β-GaSe [P63/mmc], +2% biaxial strain in the (0001) plane
functional: HSE06@PBE
calculated band gap: 1.09 eV
experiment: unstrained GaSe (P63/mmc): band gap = 2.01 eV (295 K, photoluminescence peak)

trigonal Ti₃Ta₂ [P3m1]
functional: GGA-PBEsol
V/N: 17.2 Å3/atom

tetragonal SiS2 [I-42d], -4.5% uniaxial strain along [100], other dimensions held
functional: GGA-PBE
remark: without LO-TO splitting
ω_max(Γ): 541 cm^-1
experiment: unstrained SiS2 (bulk chain structure of edge-sharing tetrahedra, Ibam): highest zone-centre phonon = 630 cm⁻¹ (Raman)

tetragonal SrCaRu₂O₆ [P4/mmm]
functional: GGA-PBE
remark: doubtful
N(E) within ~0.2 eV of E_F: 0.463 states/eV per atom
maximum spin magnetic moment on a single atom: 1.202 Bohr magnetons

tetragonal SnPbGe₂ [P4̄m2]
functional: MACE-MPA-0 (machine-learned potential)
V/N: 30.3 Å3/atom

tetragonal LaNbO₄ [P4̄m2], in the unit cell of LuNbO₄
functional: r2SCAN0
calculated band gap: 3.44 eV
experiment: unstrained LaNbO4 (monoclinic fergusonite, C2/c): band gap = 4.35 eV (powder, UV-vis diffuse reflectance)

tetragonal EuFe₄Co₅Ge₄ [I4/mcm]
functional: PBE+U
magnetic moment per atom: 0.53 μB per atom

Be2LaN2Cl [P-6m2]
functional: MS2
V/N: 12.7 Å3/atom

AlN, +2% [112̄0] uniaxial strain
functional: GGA-PBEsol
hole effective mass (harmonic mean over directions): 0.650 m0
energy difference ΔE with respect to the unstrained lattice: 3.918 meV/atom
uniaxial tensile stress (negative in compression): 6.024 GPa

rhombohedral Ga₂PI [R3m]
functional: GGA-PBE
calculated band gap: 0.59 eV

GaS, sheet, +1.5% biaxial strain in its plane
functional: rev-vdW-DF2
energy difference ΔE with respect to the unstrained lattice: 3.894 meV/atom
mean in-plane stress (σ_xx + σ_yy)/2 (negative in compression): 1.433 N/m

tetragonal NbOCl₃ [P4₂/mnm], external pressure of 3 GPa
functional: rev-vdW-DF2
V/N: 20.2 Å3/atom
experiment: NbOCl3 (P42/mnm) at ambient pressure: volume = 23.40 Å³/atom (diffraction)

Cd4SSeTe2 [Pm]
functional: SevenNet-0 (machine-learned potential)
E_form: -0.54 eV per atom

trigonal Sn₄Si₃C [P3m1]
functional: r²SCAN
remark: doubtful: it includes the strain energy of another functional's geometry
E_form: 0.46 eV per atom

B2 CoAl
functional: GGA-PBE
N(E) within ~0.2 eV of E_F: 0.447 states/eV per atom
⟨v_F⟩: 3.081 10⁵ m/s
direction-averaged Drude plasma frequency: 3.944 eV
direction-averaged ρλ: 17.30 10⁻¹⁶ Ω m²

trigonal SnSi₃ [P3m1], in the unit cell of GeSi₃
functional: GGA-PBE
remark: without LO-TO splitting
ω_max(Γ): 514 cm^-1

trigonal CaMg₂Bi₂ [P3̄m1], -1.5% [0001] uniaxial strain
functional: GGA-PBEsol
V/N: 29.2 Å3/atom
experiment: unstrained CaMg2Bi2 (P-3m1): volume = 29.57 Å³/atom (173 K, diffraction)

CuBiSe2 [Pmmn], +2.4% biaxial strain in the (010) plane
functional: PBE+D3(BJ)
V/N: 23.5 Å3/atom

hexagonal SnGe [P6̄m2], under biaxial strain of +2% in the (112̄0) plane
functional: GGA-PBEsol
unit cell dimension a: 4.359 angstrom
c-axis lattice parameter: 7.247 angstrom
mass density: 5.414 g/cm^3
mean nearest-neighbour distance: 2.583 angstrom
shortest Sn–neighbor distance in the first coordination shell: 2.660 angstrom
maximum first-shell bond length around tin: 2.882 angstrom

tetragonal CsAuBr₃ [I4/mmm], in the unit cell of CsAuCl₃
functional: revPBE
calculated band gap: 0.00 eV
experiment: unstrained CsAuBr3 (I4/mmm): band gap = 1.6 eV

hexagonal WMoS₄ [P6̄m2], external pressure of 4 GPa
functional: revPBE
calculated minimum vertical band gap: 1.591 eV
experiment: Mo0.5W0.5S2 (alloy, P63/mmc) at ambient pressure: smallest direct gap = 1.86 eV (300 K, A exciton transition energy, exciton binding not added)

orthorhombic InAgO [Cmme]
functional: AM05
remark: doubtful: the average over energy may be far from the value at the Fermi level itself, and can even change the other way
N(E) within ~0.4 eV of E_F: 0.130 states/eV per atom

hexagonal Ti₆GaSn [P6̄m2]
functional: r²SCAN
remark: doubtful: it includes the strain energy of another functional's geometry
E_form: -0.33 eV per atom

TiSnS3Se [P3m1], +0.8% biaxial strain in the (0001) plane
functional: MACE-MPA-0+D3(BJ) (machine-learned potential)
V/N: 21.9 Å3/atom